amorphous Al2O3 film surface with an areal OH density of 7.2/nm², reaction O-H* + AlMe2(OiPr) → O-AlMe(OiPr)* + CH4 (AlMe2(OiPr) = isopropoxodimethylaluminium) at a full inhibitor layer of acetylacetone (enol) (bound by Hacac + OH* → C5H7O2* + H2O; 3.6 per nm²), less one molecule per cell,, lateral cell area 1.11 nm², under 10 Pa of gas | transition-state theory on optB88-vdW//r2SCAN+rVV10 (remark: not checked against measurements; one patch of a glass that a learned potential made; the slab has a lower form; with estimated vibrations) | base-10 logarithm of the per-site net rate in s⁻¹ at 150 °C, assuming no competing reactions: 1.8 | base-10 logarithm of the per-site net rate in s⁻¹ at 250 °C, assuming no competing reactions: 1.0 | base-10 logarithm of the per-site net rate in s⁻¹ at 350 °C, assuming no competing reactions: 0.5
a free-standing (110) film of 10 cation layers cut from zinc blende (F-43m) AlN, indexed on a 4.4 × 4.4 × 4.4 Å cell, 2×2 cell, with 3 HF taken up on each face per 54 Å² cell | r2SCAN+rVV10 (remark: not checked against measurements) | avg. bond length (cation layer no. 1 from the surface, top/bottom avg.): 1.803 Å | avg. bond length (cation layer no. 2 from the surface, top/bottom avg.): 1.884 Å | avg. bond length (cation layer no. 3 from the surface, top/bottom avg.): 1.891 Å | avg. bond length (cation layer no. 4 from the surface, top/bottom avg.): 1.889 Å | avg. bond length (cation layer no. 5 from the surface, top/bottom avg.): 1.889 Å
H3PO4-aided reaction of Si(NH2)F2-NH2 (SiN cluster model) with liquid water to break the Si-N bond, 3 additional explicit H₂O, etchant at 1 mol L⁻¹, associative reaction path | LC-ωPBE-D3(BJ)/SMD//B3LYP-D4 (remark: this method missed its lab check) | reactant-complex free energy at 25 °C, referenced to the free reactants: 20.4 kJ/mol | G_rel of the Si–O bond-forming, H-transfer transition state TS1 (25 °C, zero at separated reactants): 28.0 kJ/mol | free energy of intermediate 1 (adduct) at 25 °C with respect to the separated reactants: -17.8 kJ/mol | G(TS2) − G(separated reactants) for H transfer at 25 °C: -17.9 kJ/mol | ΔG of the second intermediate vs. separated reactants (adduct, 25 °C): -57.4 kJ/mol | G_rel of the 3rd TS (Si-O bond-forming step, T = 25 °C, zero at separated reactants): -37.1 kJ/mol
glassy InGaZnO4, O atom (bonded to 1 In and 2 Ga; 3.90 Å from the defect) at an O vacancy holding two H (charge +2; as one H on metal and a hydroxyl; the missing O was bonded to 3 In and 1 Zn; nearest metals In at 2.0 Å, In at 2.3 Å, In at 2.4 Å, Zn at 2.4 Å and Zn at 3.0 Å) | r2SCAN meta-GGA (remark: not checked against measurements; a learned potential made the glass; without the cell's charged background, about 0.2 eV higher per unit of positive charge; with the core hole its sign may differ) | O 1s binding energy shift in the initial-state approximation, relative to the O mean in the pristine film: 0.25 eV | defect-induced initial-state shift in the O 1s binding energy of the same atom: 0.06 eV
clean Mo(110) surface, C atom (bonded to 3 H and N; one of 8 alike) of intact adsorbed Ti(NMe2)4, adsorption density 0.89 nm⁻² | RPBE ΔSCF on r2SCAN+rVV10 geometries (remark: not checked against measurements; the hole is probably overscreened in this small cell; a charge-transfer final state, so the main line may lie higher) | XPS chemical shift of C 1s relative to carbon bonded to 3 H and N in gaseous tetrakis(dimethylamido)titanium, corrected by adding the adsorbate-free substrate's work function: -0.17 eV
electron-induced loss of a singly charged fluorine cation from gas-phase ReF6 leaving neutral ReF5 and 2 free electrons | CCSD(T)//ωB97X-D3(BJ) (remark: not checked against measurements; some of this molecule's thresholds have a large triples correction) | 0 K thermochemical threshold energy: 21.20 eV
alpha-silicon nitride, oxygen at an interstitial site | HSE06 hybrid DFT (remark: a lower state may be missing; this method missed its lab check) | highest stable charge state: 1 e | lowest stable charge state: -2 e
polar orthorhombic (Pca21) HfO2 with Gd on 12.5% of the cation sites and Nb on 12.5% of the cation sites, stress-free, one quasi-random Hf24Gd4Nb4O64 cell, single domain, axis 1 the long one and 3 along the polarization as counted from fluorite | HSE06 hybrid DFT (remark: not checked against measurements) | elastic constant C44: 86 GPa | elastic constant C55: 65 GPa | elastic constant C66: 112 GPa
gas-phase dissociation Ti(NMe2)2(OH) → Ti(NMe2)2 + OH | B2GP-PLYP-D3(BJ)//ωB97X-D3(BJ) (remark: not checked against measurements) | bond cleavage energy at 0 K: 5.31 eV
clean Si(111)-2×2 with adatoms, band of the wag of SiH2 bonded to C and Si (mixed with the rock of CH3 bonded to Si; Si-C stretch of CH3 bonded to Si; one mode per cell) at the reacting site after the step SiH3CH3(g) → SiH2CH3* + H* (at an adatom and the nearest rest atom (bare Si and bare Si)), 1.5 nm² cell | DFT (PBEsol) (remark: not checked against measurements; the product may have lower forms) | IR intensity per cell from the dynamic dipole normal to the surface: 7.0 km/mol
gas-phase reaction Si(CF3)Cl3 → SiCl3 + CF3 | PBE0-D3(BJ) | R(Si-C_LG) in the reactant, LG = leaving group: 1.930 Å | overall Wiberg-Mayer bond order between the leaving ligand and the rest of the complex: 0.74 | relaxed force constant (1/compliance constant) of the scissile bond: 262 N/m | net Bader charge on the leaving group in the reactant: -0.71 e | non-ZPE-corrected dissociation energy to fragments in their unrelaxed geometries: 349 kJ/mol
decomposition of adsorbed Al(CH3)3 to adsorbed Al(CH3)2 and adsorbed CH3 on Al/Ir-terminated IrAl(110) | RPBE//rev-vdW-DF2 (remark: the path may not begin at the reactant's pose; no saddle was found on the path) | highest energy on the proposed pathway, relative to the vapour-phase reactant: -0.77 eV
gas-phase dissociative ionization e⁻ + SnCl3(NHMe) → SnCl2(NHMe)⁺ + Cl + 2 e⁻ | PBE0-D3(BJ)//ωB97X-D3(BJ) (remark: not checked against measurements) | 0 K thermochemical threshold energy: 11.34 eV
adlayer of tmeda on Co(0001), 0.85 nm² cell, tmeda: tetramethylethylenediamine | rev-vdW-DF2 | work function Φ at 1.2 nm⁻²: 3.25 eV | mean Bader charge per adsorbate at 1.2 per nm²: 0.01 e | work function Φ at 2.4 nm⁻²: 3.20 eV | mean Bader charge per adsorbate at 2.4 per nm²: -0.02 e
clean Ru(0001) surface, reaction [C6H17N2Si]* + CoCp(CO)2 → [C6H17N2Si]Co(C5H5)(CO)* + CO (CoCp(CO)2 = dicarbonyl(cyclopentadienyl)cobalt) at a full inhibitor layer of bis(dimethylamino)dimethylsilane (bound by SiMe2(NMe2)2 → SiC6H17N2* + ½ H2; 1.9 per nm²), 1.57 nm² surface unit cell | r2SCAN+rVV10 (remark: not checked against measurements) | reaction energy from the separated reactants to the adsorbed products: 1.15 eV | ΔE, separated reactants → separated products: 1.46 eV
SiC in P63mc, interstitial Si at the Si core of the basal 90° Shockley partial, 4H polytype, Burgers vector 1/3⟨1-100⟩, line along ⟨11-20⟩, glide plane (0001), core structure: glide set, with the double-period reconstruction, one defect per 12.3 Å of line | r2SCAN meta-GGA | separation between the most favourable binding site and the centre of the dislocation core in charge state +1: 0.4 Å | excess Voronoi volume, in the undecorated dislocation core, of the lowest-energy site for defect charge +1: 2.7 %
Rh(cyclo[CH2CH2CHCHCH2CHCHCH])Cp adsorbed on Rh(111) | rev-vdW-DF2 (remark: a bond is so stretched that an adsorbate may be little more than its pieces) | minimum Rh-Rh bond length between adsorbate and surface: 2.50 Å | shortest C–Rh bond length between adsorbate and surface: 2.08 Å | longest C-C bond length in the adsorbate: 1.56 Å | longest rhodium-carbon bond length in the adsorbate: 2.13 Å | d(Rh–H) in the adsorbate: 1.96 Å | d(C–H) in the adsorbate: 1.14 Å
aqueous equilibrium [SbCl3(OH)]⁻ + Cl⁻ + H⁺ ⇌ [SbCl4(H2O)]⁻ | r2SCAN-D4/SMD//B3LYP-D4 with no outer waters and a literature proton hydration energy (remark: not checked against measurements, and ωB97M-V/SMD's mean absolute error on binding constants is 8.1 log units) | log K at 25 °C: 5.1
Zn12Sc in I4/mmm | r2SCAN meta-GGA | lattice parameter a: 8.661 Å | c-axis length: 5.088 Å; vs experiment: a = 8.814, c = 5.14 Å (diffraction)
Mo3 cluster on freestanding monolayer MoS2 with one in 16 top S atoms missing | r2SCAN+rVV10 (remark: this method missed its lab check; reactions weren't searched for, so a lower one may exist) | energy of the surface-bond-breaking configuration relative to the lowest-energy intact configuration: -2.08 eV
alpha-quartz silicon dioxide in P3221, iridium dopant on a silicon site, charge +2, spin 1/2, about C2 symmetry, nucleus: Si with 4 O at 1.58 to 1.74 Å, 3.2 Å from the atom with the most spin, mean of 2 alike | r2SCAN on HSE06 geometries (remark: the isotropic part lacks core polarization) | ²⁹Si Fermi contact term: -4.06 MHz | silicon-29 dipolar hyperfine coupling constant (A∥ − A_iso)/2: -0.95 MHz
polar orthorhombic (Pca21) ZrO2 with Er on 18.8% of the cation sites and compensating vacancies on 4.69% of the O sites, zero external stress, random alloy modelled by one Zr26Er6O61 SQS | HSE06 on r2SCAN+rVV10 geometries (remark: not checked against measurements; the polar phase is strongly distorted; a more distorted form of the stress-free polar phase is lower; 4f levels left out) | computed band-gap energy (counting any defect levels): 5.02 eV
V_O near the a-Al2O3/a-SiO2 interface, 5.2 Å deep in the a-Al2O3 layer measured from interface 1, bonded to 4 Al | HSE06 hybrid DFT (remark: one site in one model; a metastable level; the glass itself may hold the carrier; a nearby site is lower; a lower state of another sort isn't counted; includes a wider rearrangement of the stack; not converged with the cell's size; a lower structure may be missing; this method missed its lab check; includes rebonding) | vertical defect level above the valence band edge of amorphous Al2O3, charge state +1 to +2: 2.83 eV | relaxation energy after the vertical transition from charge +1 to +2: 1.87 eV | offset ΔQ of the potential energy minima in the configuration coordinate diagram, +2/+1: 3.9 amu^½ Å
Sc substituting for Al at the coincidence interface of Al3Sc(111) with Ti(0001), one antisite atom per 0.87 nm², matched at 1:4 surface cells, rotated by 0°, Ti strained by -1.6% and -1.6% | r2SCAN meta-GGA (remark: not checked against measurements; an idealized interface, with no sites tried inside the Ti; the conductor would break within itself first) | fracture-surface segregation energy of an antisite atom in Al3Sc, from a bulk substitutional site to the Al3Sc fracture surface, negative if bound: -0.67 eV